Calculated properties

Compound  Symmetry  System  Functional  Remark  Result  measured
2H-tungsten diselenide  -  -  r2SCAN+rVV10  -  volume 21 Å³ per atom  volume 20.26 Å³/atom (diffraction)
RhTlS$_{2}$  R-3m, rhombohedral  -  DFT-r2SCAN  -  net magnetic moment 0.0 μB per atom  -
gallium(II) sulfide  R3m, rhombohedral  -  HSE06+D3  -  theoretical band gap 2.2 eV  GaS (3-layer polytype, R3m): band gap 2.53 eV (nanostructure, optical)
LuOsSi  Pnma  -  DFT-r2SCAN  -  volume 17 Å³ per atom  -
vacancy-ordered double perovskite Cs2SnBr6  Fm-3m  -  DFT-r2SCAN  -  density 4.33 g/cm³; energy above competing phases -74 meV/atom; cohesive energy 2.85 eV/atom  -
Bi$_{2}$Nb$_{2}$N  P-3m1, trigonal  -  DFT-r2SCAN  -  volume 21 Å³ per atom  -
Ir$_{2}$ThSi$_{2}$  P4/nmm, tetragonal  interstitial H  DFT-r2SCAN  -  binding energy of one added H atom -0.20 eV; volume that one added H atom takes up 1.5 Å³; change of the cell's net moment with one H atom added 0.00 μB  -
δ-MoN  P63mc  -  DFT-r2SCAN  -  formation energy -0.5 eV per atom  MoN (phase not stated): formation enthalpy -17 kcal/mol
Co$_{2}$ThP$_{2}$  I4/mmm, tetragonal  (103) surface plane  DFT-r2SCAN  -  adsorption energy of whole CH4 in r2SCAN -0.20 eV  -
NpGdO$_{4}$  P4/mmm, tetragonal  -  DFT-r2SCAN  -  formation energy -3.6 eV per atom  -
LiPtAl2  Fm-3m  (110) surface  DFT-r2SCAN  -  surface energy 1.3 J/m²  -
SiC: 4H-SiC with 1 B and 1 N added, and 1 C removed, structure 37669b  -  -  Ours   (PBEsol)  -  energy from the start -2.26 eV  -
LaIrGaSnSi  P4/nmm  -  DFT-r2SCAN  -  formation energy -0.8 eV per atom  -
Pd$_{2}$RbP$_{2}$  I4/mmm, tetragonal  (001) surface plane  DFT-PBE  -  surface energy 0.3 J/m²  -
ThPbF$_{8}$  P-1, triclinic  gap: HSE06, wavelength: 589, thickness: 500  PBE with spin-orbit coupling, by independent particles and with the shift to HSE06's gap  -  electronic permittivity by independent particles with spin-orbit coupling 2.84  -
CuNiAc$_{2}$  Fm-3m, cubic  (211) surface plane, no spin  DFT-r2SCAN  -  work function 2.6 eV  -
LiBaSb  Pnma  start: r²SCAN  GW (G0W0 from r2SCAN)  -  theoretical band gap 1.4 eV  -
NaCl-type cerium monosulfide  -  -  DFT-r2SCAN  -  largest atomic moment 1.03 μB; magnetisation 0.00 T; size of the spin polarisation at Fermi level 0.0 %; lead of parallel spins over the best other order -13 meV per magnetic atom  ordered moment 0.57 μB (cubic, for Ce, 4.2 K)
UTaO5F  P-1  (100) surface  DFT-r2SCAN  -  semilocal ionisation energy 9.13 eV; semilocal electron affinity 6.83 eV  -
CuTi$_{5}$Sb$_{2}$  I4/mcm, tetragonal  (100) surface plane  DFT-r2SCAN  -  work function 4.3 eV  -
MoTe$_{2}$ (dopant: Zr, doping density: 10^16.48/cm³, growth: 800 °C at anion share 0.35)  -  -  VASP (PBEsol)  in holes, at the solubility limit  log10 of the doping limit per cm³ 19.06  -
Ca5Pd2Si  I4/mcm  -  DFT-r2SCAN  -  largest atomic moment 0.06 μB; magnetisation 0.03 T; size of the spin polarisation at Fermi level 19 %  -
Ta$_{2}$Nd$_{2}$O$_{7}$Cl$_{2}$  C2/m, monoclinic  -  DFT-r2SCAN  -  formation energy -3.3 eV per atom  -
BaPt2As2  P4/nmm  (112) surface  DFT-r2SCAN  -  work function 3.6 eV  -